Computed values

[SCAN] Rh (elemental rhodium) (space group Fm-3m, #225): volume = 13.5 Å³/atom [measured: volume = 13.75 Å³/atom (diffraction)]